First-principles data

Formula & Space group & Case & Theory & Result & measured \\
\hline
ZrZn2Ga & P63/mmc & - & DFT (r2SCAN) & E$_{form}$ -0.2 eV atom⁻¹ & - \\
cubic BaSrCrSnO$_6$ & F$\bar{4}$3m & +1.5% biaxial strain in the (001) plane & DFT (PBEsol) & electronic density of states near the Fermi level (within about 0.2 eV) 0.486 states/eV per atom; spin polarisation in the vicinity of the Fermi level 100 %; maximum site-projected spin moment 1.918 Bohr magnetons; energy difference ΔE with respect to the unstrained lattice 5.217 meV per atom; mean in-plane normal stress in the tension-positive convention 4.552 GPa & - \\
trigonal SrRhGaO$_6$ & P312 & - & DFT (PBEsol) & E$_{form}$ -1.4 eV atom⁻¹ & - \\
triclinic La$_4$Y$_3$AlO$_{12}$ & P$\bar{1}$ & +2.4% biaxial strain in the (100) plane & PET-OMAD-S (machine-learned potential) & volume per atom 15 Å^3/atom & - \\
RuCu7 & Fm-3m & - & PET-OMat-S (machine-learned potential) & volume per atom 12 Å^3/atom & - \\
cubic ZnTi$_2$O$_4$ & Fd$\bar{3}$m & -2% biaxial strain in the (111) plane & GFN1-xTB (tight binding) & volume per atom 10 Å^3/atom & - \\
AgLiIn2Te4 & Aem2 & - & PET-OMat-S+D3(BJ) (machine-learned potential) & speed of sound (shear waves, polycrystal) 1.288 km s⁻¹; Θ$_D$ (elastic) 135.2 K & - \\
triclinic C$_4$H$_5$NO$_4$S & P$\bar{1}$ & -1% biaxial strain in the (100) plane & r2SCAN+D3(BJ) & volume per atom 10 Å^3/atom & unstrained C4H5NO4S (P-1): volume = 10.29 Å³/atom (150 K, diffraction) \\